WMo2S5Te [P3m1], biaxially strained by +1% in the (0001) plane by LDA -> mean atomic volume 18.2 Å³/atom
Ga2Se2S [Cm] by MACE-MPA-0+D3(BJ) (machine-learned potential) -> G_VRH 15.82 GPa, E_VRH 41.78 GPa, maximum zone-centre vibrational frequency of the computational cell 335.0 cm-1, energy of mixing ΔE_mix (reference states: Ga2S3 and Ga2Se3, both in space group Cmc21) 9.157 meV/atom, Poisson's ratio (Hill) 0.321
MnHfF6 [P-1] by PBEsol (remark: doubtful) -> hole effective mass (harmonic mean over directions) 1.764 mₑ
NbAu2 [P6/mmm] by HSE06 -> theoretical energy gap 0.00 eV
NaLiZrSe3 [C2/m], biaxially strained by +1.6% in the (001) plane by r2SCAN -> mean atomic volume 23.0 Å³/atom
Ge3Sn3S4Se2 [P3m1] by PET-OMat-S (machine-learned potential) -> formation energy -0.31 eV per atom
LaRhPdAu [Pmmm] by TPSS -> average DOS within approximately ±0.2 eV of the Fermi level 0.433 states/eV per atom, mean magnitude of the group velocity on the Fermi surface 4.970 10⁵ m/s
fluorite-type YH2 by r2SCAN+SOC -> mean atomic volume 11.7 Å³/atom; vs expt.: volume = 12.02 Å³/atom (diffraction)
Al5N2As3 [Imm2] by BEEF-vdW -> average DOS within approximately ±0.2 eV of the Fermi level 0.052 states/eV per atom
ordered InAs0.8Sb0.2 [I-4m2] by PET-OMat-S (machine-learned potential) -> mean atomic volume 31.0 Å³/atom
MgHg2Te3 [Imm2] by PET-OMat-S (machine-learned potential) -> lowest optical phonon frequency at Γ (imaginary shown as negative) 23.62 cm-1
MgCaO2 [Pmmn] by B3PW91 -> theoretical energy gap 6.25 eV
HfV2WO10 [P4] by PBEsol -> G_VRH 49.96 GPa, E_VRH 129.9 GPa, elastic tensor component C11 241.1 GPa, elastic tensor component C12 42.26 GPa, elastic tensor component C13 49.30 GPa
CuInSnSe4 [I-4] by PBEsol -> lowest optical phonon frequency at Γ (imaginary shown as negative) 60.79 cm-1, c-axis lattice thermal conductivity at 300 K 4.204 W/m-K
ZrSn3S8 [R-3m] by GAM -> theoretical Eg (direct) 0.983 eV
BeCaSnSiP4 [I-4] by r2SCAN -> theoretical energy gap 1.34 eV
Ga4Bi3As [R3m] by PET-OMAD-S (machine-learned potential) (remark: metallic, and in good metals electrons carry most of the heat; the lattice part leaves out scattering by electrons, so may be too high) -> lattice thermal conductivity at 300 K, averaged over x, y and z 4.580 W/m-K, lattice thermal conductivity perpendicular to the c axis at 300 K 4.873 W/m-K, c-axis lattice thermal conductivity at 300 K 3.995 W/m-K, Tr(κL)/3 at 300 K with zero isotopic mass variance 4.597 W/m-K
NiCu3Ag2 [P-3m1], -1% uniaxial strain along [0001] by optB88-vdW -> theoretical energy gap 0.00 eV
MnRh2Sb [Fm-3m], fixed MnCo2Sb cell by TM -> average DOS within approximately ±0.2 eV of the Fermi level 0.858 states/eV per atom, mean magnitude of the group velocity on the Fermi surface 3.169 10⁵ m/s, spin polarisation of the electronic states near the Fermi level -45.39 %, largest local magnetic moment (spin contribution) 3.625 Bohr magnetons
PbZrO3 [Imma] by PBEsol -> lowest optical phonon frequency at Γ (imaginary shown as negative) -57.98 cm-1
SrYGa2 [Amm2] by PBEsol (remark: without LO-TO splitting) -> maximum zone-center phonon frequency (no LO-TO splitting) 195 cm-1
LiLa2AuO2Se2 [P-4m2], (001) biaxial strain, ε∥ = +2.4%, ε⊥ = 0 by LDA -> elastic strain energy 12.61 meV/atom, half-trace of the in-plane stress tensor (compression negative) 4.556 GPa
Na2HfSO6 [R-3] by HSE06 -> theoretical energy gap 5.04 eV
Zr2WNi [P4/mmm] by r2SCAN -> average DOS within approximately ±0.2 eV of the Fermi level 0.823 states/eV per atom, mean magnitude of the group velocity on the Fermi surface 3.871 10⁵ m/s